First-principles data

| compound | space group | system | theory | volume per atom [A^3/atom] | experiment |
|---|---|---|---|---|---|
| MgHg7SSe7 | P3m1 | - | r2SCAN+rVV10 | 28 | - |
| intermetallic CoNiZn2 | P4/mmm | - | r2SCAN+rVV10 | 12 | - |
| Ga3N2As | Imm2 | - | HSE06 hybrid DFT | 14 | - |
| Y4Si2N | I4/mmm | - | r2SCAN meta-GGA | 23 | - |
| ruthenium germanide Ru2Ge | Fm-3m | - | DFT (PBEsol) | 15 | - |
| intermetallic Ru2CuAl | P4/mmm | - | MS-PBEl | 13 | - |
| rock-salt titanium carbide | - | - | AM05 | 10 | volume = 10.13 Å³/atom (diffraction) |
| ScAlRh2 | Fm-3m | - | DFT (PBEsol) | 15 | - |
| Mg2Zn2SeTe3 | Cm | - | vdW-DF3-opt2 | 29 | - |
| Tl2BiOF5 | I4mm | - | DFT-LDA | 18 | - |
| hafnium titanium silicide HfTiSi | P4/nmm | +1.6% uniaxial strain parallel to [110] | r2SCAN meta-GGA | 17 | - |
| scandium disilicide | P2_1/m | - | r2SCAN+D3(BJ) | 16 | ScSi2 (P6/mmm): volume = 14.97 Å³/atom (diffraction) |